[DFT-LDA] InCrBr3 (P2_1/c), ε_biax = -0.5% in the (001) plane: largest on-site spin moment = 4.058 Bohr magnetons
[WC] Ba2LaRuO6 (R-3), at p = 5 GPa: largest on-site spin moment = 1.510 Bohr magnetons; vs experimental value: Ba2LaRuO6 (P-1) at ambient pressure: ordered moment 1.96 μB (powder, for Ru, neutron diffraction)
[TPSS] MnPbS2 (C2/m): largest on-site spin moment = 4.272 Bohr magnetons
[PBE+U] NaSnFe2F9 (C2/c): largest on-site spin moment = 4.410 Bohr magnetons
[r2SCAN meta-GGA] Na2ZnV3O8 (R-3m): largest on-site spin moment = 1.080 Bohr magnetons
[r2SCAN+rVV10] cobalt(II) bromide, sheet (remark: not the ground state; doubtful): largest on-site spin moment = 2.585 Bohr magnetons
[r2SCAN meta-GGA] ordered Ba0.5Sr0.5CrO3 (P6_3/mmc): largest on-site spin moment = 1.970 Bohr magnetons
[PBEsol+U] clinopyroxene cobalt metagermanate, FM ordering: largest on-site spin moment = 2.562 Bohr magnetons; vs experimental value: CoGeO3 (C2/c): ordered moment 4.39 μB (single crystal, for Co, 3 K, single-crystal neutron diffraction)
[DFT (PBE)] TaVSi (Pnma): largest on-site spin moment = 0.000 Bohr magnetons
[DFT (PBE)] Fe2TlSb2 (I4cm): largest on-site spin moment = 2.190 Bohr magnetons
[DFT (PBEsol)] La2RuAlO6 (P4/mmm), at p = 1.5 GPa (remark: doubtful): largest on-site spin moment = 0.168 Bohr magnetons
[DFT (PBE)] LuV2Co2B (Cmm2): largest on-site spin moment = 0.000 Bohr magnetons
[PBE+U] Rb2Ni3PbF12 (R-3m): largest on-site spin moment = 1.840 Bohr magnetons
[PBE+U] AgCoMnO4 (Pnma): largest on-site spin moment = 2.700 Bohr magnetons
[HSE06 hybrid DFT] RuNbO4 (Cmmm): largest on-site spin moment = 0.620 Bohr magnetons
[TPSS] GdCuInO4 (I4mm): largest on-site spin moment = 6.690 Bohr magnetons